Computed values

SCAN+rVV10 predicts that AcHgO6I [P312] has a formation energy per atom of -1.49 eV per atom. PBEsol predicts that ordered AgIn0.5Ga0.5 [P4/mmm, #123] has a N(E) within ~0.2 eV of E_F of 0.337 states/eV per atom, a C11 of 103.1 GPa, a C12 of 72.54 GPa, a C13 of 71.55 GPa, a C33 of 103.5 GPa and a C44 of -5.39 GPa. LDA (VWN) gives AuSn2 [Pnnm] (+3% biaxial strain in the (010) plane) a N(E) within ~0.2 eV of E_F of 0.475 states/eV per atom. PET-OMat-S+D3(BJ) (machine-learned potential) gives SnGeSSe3 [P3m1, #156] a formation energy per atom of -0.29 eV per atom. PET-OMat-S (machine-learned potential) gives MgLaScCd [F-43m, #216] a V/N of 26.9 Å3/atom. PBEsol gives LaZn3Si [I4mm] a calculated electronic band gap of 0.00 eV. r²SCAN gives L12 ZrRh3 [Pm-3m] (+3.6% biaxial strain in the (111) plane) a calculated electronic band gap of 0.00 eV. r²SCAN gives Co2C (dicobalt carbide) [Pnnm, #58] (+2.4% uniaxial strain along [100]) (remark: without LO-TO splitting) an ω_max(Γ) of 687 cm^-1. r²SCAN+rVV10 gives TlBr2I [C2/m, #12] a V/N of 35.5 Å3/atom. HSE06 gives ordered Sr0.5Ca0.5S3 [P-4, #81] a formation energy per atom of -1.03 eV per atom. LDA predicts that quaternary Heusler CrFeCoGa has a V/N of 10.8 Å3/atom. PBEsol gives AuAgSb4 [P2/m, #10] a V/N of 24.4 Å3/atom. PET-OMat-S (machine-learned potential) predicts that Pb3SnSe4 [C2/m] has a Γ-point frequency of the computational cell's topmost phonon branch of 137.2 cm^-1. r²SCAN+D3(BJ) predicts that HfSnSe2Te2 [Pm, #6] has a N(E) within ~0.2 eV of E_F of 0.212 states/eV per atom. HSE06 gives CsHHfF6 [P1, #1] (on the lattice of TlHHfF6) (remark: without LO-TO splitting) an ω_max(Γ) of 1730 cm^-1. LDA gives Sc2AsS [R-3m, #166] a formation energy per atom of -1.81 eV per atom. PET-OMat-S (machine-learned potential) gives V3Ni2 [I4/mmm, #139] a softest optical mode frequency at q = 0 (negative if unstable) of 110.5 cm^-1. HSE06 predicts that Na2PH [I4mm, #107] (on the lattice of Na2AsH) has a calculated direct gap E_g,dir of 2.016 eV. PBEsol gives TaRuAl [Cmcm, #63] a bulk modulus B_0 of 217 GPa. PBEsol predicts that BaRh2Sn2 [I4/mmm, #139] has a softest optical mode frequency at q = 0 (negative if unstable) of 87.94 cm^-1. As measured, unstrained Sr2Sb2O2S3 (P21/c) has a band gap of 2.44 eV (powder, diffuse reflectance). DD-RSH-CAM predicts that Sr2Sb2O2S3 [C2/m, #12] (-2.4% biaxial strain in the (001) plane) has a calculated electronic band gap of 1.78 eV. r²SCAN predicts that MgBeO2 [Pmc2_1, #26] has a V/N of 9.1 Å3/atom. r²SCAN predicts that Pb3ZnSTe3 [R3m] has a V/N of 36.6 Å3/atom. PET-OMat-S (machine-learned potential) predicts that MgNi2Zn3 [P6/mmm] has a V/N of 14.7 Å3/atom. optPBE-vdW predicts that Ti3Ni2Zn3 [P-62m, #189] has a N(E) within ~0.2 eV of E_F of 0.905 states/eV per atom. AM05 predicts that MgScInAl [Pmmm, #47] has a formation energy per atom of -0.36 eV per atom. PBEsol gives Ba3SrTaNbS9 [P3m1, #156] a direction-averaged hole mass m_h (harmonic mean) of 0.706 m₀. r²SCAN gives Mg2ScWS5O [P1] a V/N of 18.5 Å3/atom. PBEsol predicts that pyrochlore cadmium pyrotantalate (remark: doubtful: two programs disagree under PBEsol) has a static dielectric constant ε_0 of 164.1. HISS gives CuGaSTe [I212121] a calculated electronic band gap of 1.89 eV. r²SCAN+rVV10 predicts that Ni2BiPTe2 [Pm, #6] has a calculated density of 7.875 g/cm3, an average nearest-neighbour interatomic distance of 2.404 angstrom, a P–neighbour distance averaged over the 3 closest atoms of 2.258 angstrom and a Bi–neighbour distance averaged over the 3 closest atoms of 2.675 angstrom. rVV10 predicts that HfSn4Se9Te [P3m1, #156] has a C33 of 34.45 GPa, a C44 of 8.89 GPa and a ν_H of 0.288.